Simulation summary

crystal	symmetry	system	method	remark	result	measured
Cu$_{2}$ZnSiTe$_{2}$Se$_{2}$	Fmm2, No. 42	-	HSE06	-	theoretical lowest direct bandgap 1.04 eV; theoretical E$_{g}$ (with SOC) 0.83 eV	-
ScPdIn$_{2}$	I4/mmm, No. 139	element: Pd	r²SCAN, initial state alone	-	mean Pd 3d5/2 core-electron binding energy (CEBE) neglecting final-state effects 335.71 eV; initial-state ΔE$_{B}$ of Pd 3d5/2 (max − min over sites) 0.00 eV	-
GaAl$_{3}$Sb$_{4}$	P$\bar{4}$3m, No. 215	-	r2SCAN	-	volumetric mass density 4.52 g cm⁻³; formation energy ΔE$_{cp}$ relative to the most competing phases 2 meV/atom; cohesive energy (E$_{coh}$) 3.23 eV/atom	-
CuGePS	Pca21	neutral Cu vacancy	r2SCAN	-	vacancy-induced change in total magnetic moment 0.00 Bohr magnetons	-
ullmannite-type BiIrSe	-	-	HSE06	-	formation energy from the elements -0.41 eV/atom	-
Ca$_{2}$Al$_{2}$Te$_{2}$S$_{3}$	P$\bar{3}$m1, No. 164	neutral sulfur vacancy	r2SCAN	-	vacancy-induced change in total magnetic moment 0.00 Bohr magnetons	-
Mg$_{7}$Sn	P$\bar{6}$m2, No. 187	-	r2SCAN	-	volumetric mass density 2.66 g cm⁻³; formation energy ΔE$_{cp}$ relative to the most competing phases 54 meV/atom; cohesive energy (E$_{coh}$) 1.95 eV/atom; density of states at the Fermi level 0.43 per eV per atom	-
Ti4BeN2	Cmcm	(130) surface	the study of adsorption in HSE06 (starting from r²SCAN's structures)	-	E$_{ads}$(Cl) from HSE06 -2.744 eV	-
Hf$_{4}$NiRh	F$\bar{4}$3m, No. 216	-	r2SCAN	-	average volume per atom 18.6 Å^3/atom	-
Pt$_{2}$SnSe$_{3}$	P$\bar{3}$m1, No. 164	-	r²SCAN+rVV10	-	incompressibility 72 GPa	-
BaBi$_{3}$Fe$_{3}$TiO$_{12}$	P1, No. 1	-	r2SCAN	-	average volume per atom 13.6 Å^3/atom	-
ScAuGe	P6$_{3}$mc, No. 186	-	r2SCAN	-	incompressibility 112 GPa	-
Ba2ZnF6	I4/mmm	-	HSE06	-	theoretical band gap E$_{g}$ 7.28 eV	-
PrEu (20$\bar{2}$3) surface	P$\bar{6}$m2, No. 187	-	r2SCAN	-	γ$_{surf}$ 0.70 J m-2	-
Ba4GaO	P21/m	-	r2SCAN	the magnetic order is undecided	largest atomic magnetic moment 0.16 Bohr magnetons; saturation magnetization 0.00 T; absolute spin polarisation at the Fermi level 0.00 %; ferromagnetic stabilization energy relative to the lowest competing magnetic order -3 meV per magnetic atom	-
KCuZrS$_{3}$	Cmcm, No. 63	-	r2SCAN	-	theoretical band gap E$_{g}$ 0.85 eV	optical gap = 1.4 eV (at an unstated temperature, by diffuse reflectance, on a powder)
V$_{5}$Se$_{2}$	I4/mmm, No. 139	-	r²SCAN+rVV10	-	magnetization M 0.03 μB per atom	-
NpAsTe (0 0 1) surface	P2$_{1}$/m, No. 11	-	r²SCAN+rVV10	-	γ$_{surf}$ 0.38 J m-2	-
Tc$_{5}$Si$_{3}$ (1 0 1) surface	I4/mcm, No. 140	-	PBEsol	-	γ$_{surf}$ 2.29 J m-2	-
GaAlSb$_{2}$	R3m, No. 160	substitutional chromium impurity at the gallium site	the study of a defect (r²SCAN, against HSE06's band edges)	-	energy of formation of the defect with the Fermi energy at the gap centre, in the growth limit that favours it 1.42 eV; ΔH$_{f}$ of the defect at E$_{F}$ = E$_{VBM}$ + E$_{g}$/2 on its energetically preferred site, in its most favorable growth limit 1.42 eV	-
HfZr$_{3}$ (21$\bar{3}$0) surface	P6$_{3}$/mmc, No. 194	-	r2SCAN	-	γ$_{surf}$ 1.86 J m-2	-
InSbSe	C2/m	-	r²SCAN+rVV10	-	volumetric mass density 5.61 g cm⁻³; formation energy ΔE$_{cp}$ relative to the most competing phases 22 meV/atom; cohesive energy (E$_{coh}$) 3.13 eV/atom	-
Ti32ON32	P-43m	no spin	r2SCAN	-	volumetric mass density 5.36 g cm⁻³; cohesive energy (E$_{coh}$) 6.59 eV/atom; density of states at the Fermi level 0.412 per eV per atom	-
CsInF$_{3}$	Fm$\bar{3}$m, No. 225	-	r2SCAN	-	volumetric mass density 4.89 g cm⁻³; formation energy ΔE$_{cp}$ relative to the most competing phases 43 meV/atom; cohesive energy (E$_{coh}$) 3.87 eV/atom	-